First-principles data

orthorhombic AgMo (Pmma, #51) | PW91 | density of states within about 0.2 eV of the Fermi level 0.878 states/eV per atom | mean Fermi velocity 3.705 10⁵ m/s
TaHfCN (P4/mmm) | r2SCAN | density of states within about 0.2 eV of the Fermi level 0.311 states/eV per atom | mean Fermi velocity 9.241 10⁵ m/s | Drude plasma energy (mean over directions) 8.082 eV | Drude plasma energy (in the basal plane) 8.085 eV | Drude plasma energy (along c) 8.075 eV | resistivity times mean free path, ρλ (mean over directions) 7.309 10⁻¹⁶ Ω m²
rock-salt LaP, +1.5% axial strain along [001] at fixed cross-section | PBEsol | density of states within about 0.2 eV of the Fermi level 0.108 states/eV per atom | energy relative to the unstrained cell 3.148 meV/atom | uniaxial stress, positive in tension 2.467 GPa
tetragonal B$_{2}$CNi$_{2}$Y (I4/mmm, #139) | PBE | density of states within about 0.2 eV of the Fermi level 0.464 states/eV per atom
B2 AlRh (Pm$\bar{3}$m, #221), under an applied pressure of 1.5 GPa | r2SCAN | density of states within about 0.2 eV of the Fermi level 0.245 states/eV per atom | mean Fermi velocity 5.522 10⁵ m/s
fcc Cu, biaxially strained by +1.6% in the (001) plane | r2SCAN | density of states within about 0.2 eV of the Fermi level 0.286 states/eV per atom | mean Fermi velocity 11.39 10⁵ m/s | Drude plasma energy (mean over directions) 9.225 eV | Drude plasma energy (in the basal plane) 9.235 eV | Drude plasma energy (along c) 9.207 eV | resistivity times mean free path, ρλ (mean over directions) 6.626 10⁻¹⁶ Ω m²; vs measured: unstrained Cu (Fm-3m): plasma energy = 9.3 eV (optical constants), plasma energy = 8.9 eV, plasma energy = 8.8 eV (Drude fit to optical data)
tetragonal HfN$_{3}$Ti$_{2}$ (I4/mmm, #139) | PBE | density of states within about 0.2 eV of the Fermi level 0.355 states/eV per atom
cubic CdCsH$_{3}$ (Pm$\bar{3}$m, #221) | PBE | density of states within about 0.2 eV of the Fermi level 0.075 states/eV per atom